| Formula | Space group | Case | Method | Result | expt. |
|---|---|---|---|---|---|
| BaPtSb | P-6m2 | - | r2SCAN+rVV10 | formation energy per atom -1.07 eV atom⁻¹ | - |
| CuCd2GaTe4 | I-4 | - | DFT-r2SCAN | volume per atom 31.0 Å3/atom | - |
| Nb₂C | P3̄m1 | - | r2SCAN, for its lowest face | surface energy 2.46 J m⁻²; Φ 4.33 eV | - |
| Zr₂Ni₃Si(202̄3) slab | P6₃/mmc | no spin | DFT-PBEsol | γ_surf 2.27 J m⁻² | - |
| Ba₂Cu₂S₃ | C2/m | - | r2SCAN+rVV10 | volumetric mass density 4.65 g/cc; decomposition energy (negative if stable) 83 meV atom⁻¹; cohesive energy per atom 4.56 eV atom⁻¹ | - |
| hexagonal BaTcO₃(101̄1) slab | - | - | DFT-r2SCAN | Ead (intact H₂, r2SCAN) -0.27 eV | - |
| Nb₈W | I4/mmm | - | DFT-r2SCAN | net spin moment 0.00 μ_B/atom | - |
| K₃BP₂(111̄) slab | C2/c | - | DFT-r2SCAN | γ_surf 0.25 J m⁻² | - |
| SiCH₄Br | Pbca | - | DFT-HSE06 | formation energy per atom -0.28 eV atom⁻¹ | - |
| Ti4N5 | I4/m | neutral N vacancy, N-rich | DFT-r2SCAN | formation energy E_f 1.50 eV | - |
| SrEuMnO₄ | I4mm | - | DFT-r2SCAN | G-modulus 82 GPa; Young's modulus E 208 GPa | - |
| AlB2-type NbB₂ | P6/mmm | - | r2SCAN+rVV10 | formation energy per atom -0.77 eV atom⁻¹ | formation enthalpy = -180 kJ/mol (give or take 0.016, one of five measurements, from −0.60 to −0.85 eV, at 298 K) |
| TlCu2O2 | Imma | - | DFT-r2SCAN | bulk elastic modulus 62 GPa | - |
| CaTeO₄ | Pbcn | - | DFT-r2SCAN | net spin moment 0.00 μ_B/atom | - |
| Zr8Sn4CN3 | P-3m1 | - | DFT-r2SCAN | formation energy per atom -1.13 eV atom⁻¹ | - |
| MgSc2O4 | Fd-3m | - | DFT-HSE06 | volume per atom 11.9 Å3/atom | - |